Hf$_2$NbC$_3$(10-10) in P6$_3$mc | r²SCAN | surface energy 2.21 J m⁻²
Sr2AgAsI2 in P63/mmc | r2SCAN+rVV10 | formation energy from the elements -1.41 eV per atom
gamma-CuBr | r2SCAN+rVV10 | mass density 5.38 g/cm³ | E$_{compound}$ − E$_{competing}$ phases 52 meV atom⁻¹ | cohesive energy per atom 3.11 eV per atom; vs observed: density 5.26 g/cm³ (γ, X-ray density), cohesive energy 135 kcal/mol (thermochemical cycle)
Ta2Ga2C in P63/mmc, (10-11) surface | r2SCAN+rVV10 | surface energy 2.16 J m⁻²
Ni2PtSi6 in C2/c, (010) surface, no spin | r²SCAN | electron work function 4.61 eV
L12 TiIr$_3$ in Pm-3m | r²SCAN | average volume per atom 14.3 A^3/atom; vs observed: volume 14.21 Å³/atom (diffraction)
Li$_2$PdZn in F-43m | r²SCAN | average volume per atom 13.8 A^3/atom
HgCdS$_2$ in P3m1 | an optimally tuned hybrid (PBE-based) | short-range HFX fraction α$_{SR}$ (tuned) 28.5 % | quadratic spread of the Wannier function used to tune the functional 2.68 Å²
Sr$_2$YN$_2$ in R-3m | r2SCAN+rVV10 | mass density 4.36 g/cm³ | E$_{compound}$ − E$_{competing}$ phases 62 meV atom⁻¹ | cohesive energy per atom 4.75 eV per atom | electronic density of states at the Fermi level N(E$_F$) 0.15 per eV per atom
Ti$_4$Ge$_3$(321) in I-43d | r²SCAN | surface energy 1.93 J m⁻²
Na$_2$CoCuAl$_4$Si$_2$ in I4/mmm | r²SCAN | average volume per atom 16.8 A^3/atom
HfNiGe in Pnma | r2SCAN+rVV10 | computed E$_{gap}$ 0.00 eV
CsY$_{10}$O$_{10}$ in P4/nmm | r2SCAN+rVV10 | surface energy of the most stable facet and termination 0.12 J m⁻² | work function ϕ of the energetically favoured termination of the easiest-to-form crystal face 1.93 eV
Bi$_2$CuO$_6$ in I4/m | r²SCAN | G 19 GPa | elastic modulus (E) 52 GPa
Ni2Pd4Pt3 in I4mm | r²SCAN | elastic modulus (E) 216 GPa
forsterite (Mg$_2$SiO$_4$) | HSE | computed E$_{gap}$ 6.73 eV; vs observed: optical gap 7.5 eV (forsterite, single crystal, onset of absorption, possibly excitonic, band gap may be higher, optical transmission)
HfWC in P3m1 | r²SCAN | formation energy from the elements -0.45 eV per atom
Hg2Au11In11Se24 in P2 | HSEsol | computed band gap with SOC 1.90 eV | mass density 7.07 g/cm³ | E$_{compound}$ − E$_{competing}$ phases 21 meV atom⁻¹
Mn7Ni8Al5 in R3m | r²SCAN | formation energy from the elements -0.42 eV per atom
Ag$_2$CdSiS$_4$ in P2$_1$ | r²SCAN | G 14 GPa | elastic modulus (E) 39 GPa
FeNi$_6$Al in Fm-3m | r²SCAN | compression modulus 207 GPa
Cu4TeSe in P3m1 | r²SCAN | mass density 7.00 g/cm³ | E$_{compound}$ − E$_{competing}$ phases 45 meV atom⁻¹ | cohesive energy per atom 3.47 eV per atom | electronic density of states at the Fermi level N(E$_F$) 0.10 per eV per atom
Sr$_4$ThC$_9$ in Im-3m | r²SCAN | magnetic moment 0.00 μB per atom
Rb$_2$Zn$_3$Sn$_2$S$_8$ in C222 | r²SCAN | formation energy from the elements -0.89 eV per atom